In2AlN3 (space group Imm2) by r2SCAN+rVV10 → cell volume per atom 13.6 Å³/atom
Ti25Pd27Sn26 (space group R3) by r²SCAN → cell volume per atom 19.6 Å³/atom
orthorhombic ScTi5N4 (space group Fddd, orthorhombic) by PBEsol → cell volume per atom 11.6 Å³/atom
tetragonal Ir2AgP2Cl (space group I4/mmm, tetragonal) by PBEsol → cell volume per atom 18.9 Å³/atom
trigonal Y2AuAlO5 (space group P31m, trigonal) by r²SCAN → cell volume per atom 13.7 Å³/atom
triclinic Tl4Sn5S12 (space group P-1, triclinic) by r2SCAN+rVV10 → cell volume per atom 25.5 Å³/atom; vs experiment: volume = 25.54 Å³/atom (293 K, diffraction)
tetragonal Pt4Zn11Al (space group I4/mmm, tetragonal) by PBEsol → cell volume per atom 13.8 Å³/atom
orthorhombic Na3ScV2O8 (space group Pnnm, orthorhombic) by r²SCAN → cell volume per atom 12.8 Å³/atom
monoclinic NiMnSi2O6 (space group P21/c, monoclinic) by r2SCAN+U → cell volume per atom 10.7 Å³/atom
orthorhombic Rb2Ti2O5 (space group Cmce, orthorhombic) by r²SCAN → cell volume per atom 21.5 Å³/atom
Lu6Y4Te15 (space group C2/m) by r2SCAN+D4 → cell volume per atom 33.8 Å³/atom
tetragonal CsNi16Al10Te2 (space group P4/mmm, tetragonal) by PBEsol → cell volume per atom 13.8 Å³/atom
tetragonal Li4HgCdSn2S8 (space group P-42m, tetragonal) by r2SCAN+rVV10 → cell volume per atom 22.4 Å³/atom
NiGeSb2 (space group P21/c) by r²SCAN → cell volume per atom 21.7 Å³/atom
tetragonal SrNdCoSi (space group P4/nmm, tetragonal) by r2SCAN+rVV10 → cell volume per atom 27.2 Å³/atom
tetragonal Lu2Pd (space group I4/mmm, tetragonal) by r2SCAN+rVV10 → cell volume per atom 22.6 Å³/atom